Compound & Space group & System & Method & Remark & Result & experimental value \\
\hline
hexagonal BaPtZn & P6₃/mmc & - & DFT-r2SCAN & - & bulk modulus B 58 GPa & - \\
zircon-type YAsO₄ & - & - & an optimally tuned hybrid (PBE-based, with a spin-orbit correction) & - & calculated difference between the minimum direct gap and the fundamental gap with the optimally tuned hybrid functional 0.00 eV & - \\
cubic MoGe₆₃ & P4̄3m & - & DFT-r2SCAN & - & bulk modulus B 71 GPa & - \\
Ag16Cd7VSi8O32 & P1 & - & DFT-r2SCAN & the magnetic order is undecided & net magnetic moment μ 0.03 Bohr magnetons per atom & - \\
tetragonal Cu₁₆Mg₈PtGe₇Te₃₂ & I4̄2m & (101) facet & r²SCAN+rVV10 & - & specific surface energy 0.54 J m-2 & - \\
orthorhombic VFe₂B₄ & Immm & (114) facet & DFT-r2SCAN & - & specific surface energy 2.59 J m-2 & - \\
trigonal Ta₂NiS₄ & P3̄m1 & - & r²SCAN+rVV10 & - & exfoliation energy normalised by in-plane area 25.1 meV/Å²; E_exf (no vdW term) 4 meV/Å² & - \\
orthorhombic Mg₃V₂O₈ & Cmce & - & the study of doping limits (r²SCAN, against HSE06's band edges) & - & EC − EF at the n-type doping limit 0.41 eV & - \\
monoclinic Sr₃SbP & P2₁/c & - & r²SCAN+rVV10 & - & net magnetic moment μ 0.00 Bohr magnetons per atom & - \\
tetragonal Sr₄Hf₃O₁₀ & I4/mmm & - & DFT-r2SCAN & - & theoretical density 7.06 g/cm³; energy above the lowest-energy combination of other phases 29 meV atom⁻¹; cohesive energy per atom 6.77 eV per atom & - \\
wolframite-type MnMoO4 & P2/c & - & r²SCAN+rVV10 & - & volume per atom 11.0 Å^3/atom & MnMoO4 (C2/m): volume = 14.23 Å³/atom (diffraction) \\
Ruddlesden-Popper Sr₃Fe₂O₇ & - & - & DFT-r2SCAN & - & shear modulus G 81 GPa; Young's modulus E 204 GPa & - \\
cubic Be₂₆PdSe₂₇ & F4̄3m & - & DFT-r2SCAN & - & theoretical density 4.35 g/cm³; energy above the lowest-energy combination of other phases 37 meV atom⁻¹; cohesive energy per atom 4.05 eV per atom; DOS at the Fermi level 0.05 per eV per atom & - \\
NiB & Cmcm & - & DFT-r2SCAN & - & volume per atom 7.9 Å^3/atom & volume = 8.02 Å³/atom (diffraction) \\
Sr2Co4GaSi3 & P4mm & - & DFT-r2SCAN & - & heat of formation -0.38 eV per atom & - \\
orthorhombic Cd₄TeSe₃ & Pmm2 & Bi at the Te position & the study of a defect (r²SCAN+rVV10, against HSE06's band edges, with one trapped carrier's self-interaction removed) & - & ΔHf of the defect at EF = E_VBM + Eg/2 in its most favorable growth limit 1.01 eV & - \\
ZnBe2Te3 & Imm2 & - & DFT-HSE06 & - & calculated Eg^dir 2.89 eV; calculated electronic band gap Eg with SOC included 2.35 eV; theoretical density 5.29 g/cm³; energy above the lowest-energy combination of other phases 15 meV atom⁻¹ & - \\
perovskite CeVO₃ & Pnma & (001) facet & DFT-r2SCAN & - & specific surface energy 1.40 J m-2 & - \\
tetragonal LaPr₃ & I4/mmm & (001) facet & DFT-r2SCAN & - & specific surface energy 0.79 J m-2 & - \\
alpha-NaOH & Cmcm & - & r²SCAN+rVV10 & - & theoretical density 2.17 g/cm³; energy above the lowest-energy combination of other phases 12 meV atom⁻¹; cohesive energy per atom 3.56 eV per atom & density = 2.03 g/cm³, cohesive energy = 999.75 kJ/mol (298 K) \\
monoclinic Sc₅ZrN₄ & C2/m & - & r²SCAN+rVV10 & - & theoretical density 4.40 g/cm³; energy above the lowest-energy combination of other phases 59 meV atom⁻¹; cohesive energy per atom 6.39 eV per atom; DOS at the Fermi level 0.31 per eV per atom & - \\
Ba24Sr7PrO32 & R3m & - & DFT-r2SCAN & - & shear modulus G 35 GPa; Young's modulus E 91 GPa & - \\
orthorhombic Mg₂CoV₂O₈ & Cmce & - & r²SCAN+U & - & volume per atom 11.0 Å^3/atom & - \\
hexagonal KZnAs & P6₃/mmc & - & DFT-HSE06 & - & calculated Eg^dir 1.16 eV; calculated electronic band gap Eg with SOC included 1.06 eV & - \\
Ba15CrHf16O48 & I4mm & - & r²SCAN0 & the magnetic order is undecided & maximum atomic magnetic moment μ_max 3.08 Bohr magnetons; magnetization 0.04 T & - \\
AuAl16Ti7O40 & Fmm2 & (100) surface & DFT-r2SCAN & - & specific surface energy 1.25 J m-2 & - \\
monoclinic NbTe₃ & P2₁/m & - & vdW-DF-cx & - & volume per atom 26.4 Å^3/atom & - \\
tetragonal Mo₃Si₄ & I4/mmm & interstitial N & DFT-r2SCAN & - & Eb of one added N atom -1.87 eV; effective volume of one added nitrogen atom 10.9 Å³; change in the cell's net magnetic moment due to a single nitrogen interstitial 0.00 Bohr magnetons & - \\
orthorhombic Ge₂ON₂ & Cmc2₁ & - & DFT-HSE06 & - & calculated energy gap 4.45 eV & - \\
monoclinic In₈Ga₁₆Al₇SbO₄₈ & C2 & - & r²SCANh & - & calculated energy gap 1.79 eV & - \\
monoclinic CdAu₄Ge₂S₇ & Cc & - & DFT-HSE06 & - & net magnetic moment μ 0.00 Bohr magnetons per atom & - \\
inverse spinel Zn₂SnO₄ & Imma & - & r²SCAN+rVV10 & - & heat of formation -1.77 eV per atom & - \\